PBEsol gives orthorhombic F1 H7 Mg4 [Amm2, no. 38] an a of 6.035 Å, a unit-cell parameter b of 6.334 Å and a lattice parameter c of 6.405 Å.

r²SCAN gives Sb substituting for Si (next to 4 Sn) in Si2SnGe [Pmm2] (1 in 12) an a of 4.108 Å, a unit-cell parameter b of 12.62 Å, a lattice parameter c of 5.725 Å, an avg. dopant–NN distance (4 neighbors) of 2.803 Å and a relative change in volume per atom of 2.464 %.

PBEsol gives a Se-on-As substitution (site 5 of 6) in monoclinic Al1 As6 In5 [Cm, no. 8] (1/18 substitution) an a of 14.15 Å, a unit-cell parameter b of 4.266 Å, a lattice parameter c of 12.06 Å, an avg. dopant–NN distance (4 neighbors) of 2.686 Å and a relative change in volume per atom of 0.893 %.

PBEsol gives a Se-on-P substitution (next to 3 Ba and 6 Li) in trigonal Ba1 Li1 P1 [P31m, no. 157] (1/9 substitution) an a of 7.535 Å, a lattice parameter c of 4.553 Å, an avg. dopant–NN distance (9 neighbors) of 3.084 Å and a relative change in volume per atom of 0.225 %.

PBE+D3(BJ) gives a P-on-Se substitution (site 2 of 4) in trigonal Nb1 S4 Se4 W3 [P3m1, no. 156] (25% P substitution) an a of 3.223 Å, a lattice parameter c of 24.77 Å, an avg. dopant–NN distance (3 neighbors) of 2.450 Å and a relative change in volume per atom of -1.645 %.

PBEsol gives a Hf-on-Ti substitution in FeB-type titanium monosilicide [Pnma, no. 62] (25% Hf substitution) an a of 6.566 Å, a unit-cell parameter b of 3.654 Å, a lattice parameter c of 5.035 Å, an avg. dopant–NN distance (7 neighbors) of 2.681 Å and a relative change in volume per atom of 4.086 %.

PBEsol predicts that monoclinic As1 O7 V1 Zn2 [Cm, no. 8] has an a of 6.464 Å, a unit-cell parameter b of 8.535 Å and a lattice parameter c of 4.912 Å.

PBE+D3(BJ) predicts that WTe2 [Pmn21] has an a of 3.484 Å, a unit-cell parameter b of 6.264 Å, a lattice parameter c of 13.64 Å, a density of 9.800 g/cm3, an average nearest-neighbor distance of 2.746 Å and an average spacing between adjacent layers of 6.819 Å. Measurements on it find a = 6.282, b = 3.496 Å (orthorhombic Td, (literature setting, quoted experimental lattice constant, on the paper's own axes) and a density of 9.49 g/cm³ (orthorhombic).

r²SCAN predicts that Ge3Si3N8 [R3] has an a of 9.364 Å and a lattice parameter c of 5.749 Å.

PBE gives Ba substituting for Rb in RbLuSe2 [R-3m] (1 in 7) an a of 4.168 Å, a lattice parameter c of 23.53 Å, an avg. dopant–NN distance (6 neighbors) of 3.346 Å and a relative change in volume per atom of -1.557 %.

PBEsol gives orthorhombic C1 Cr1 S1 [Pmn2_1, no. 31] an a of 2.889 Å, a unit-cell parameter b of 5.219 Å, a lattice parameter c of 4.272 Å, a density of 4.954 g/cm3, an average nearest-neighbor distance of 1.801 Å and a minimum atomic pair distance r_min of 1.719 Å.

PBE predicts that antifluorite Rb2S [Fm-3m] has an a of 7.831 Å, a density of 2.808 g/cm3, an average nearest-neighbor distance of 3.391 Å and an average nearest-neighbor distance around S (CN = 8) of 3.391 Å. When it is measured, a = 7.64 Å (CaF2 type (C1)) and the density is 2.912 g/cm³ (C1).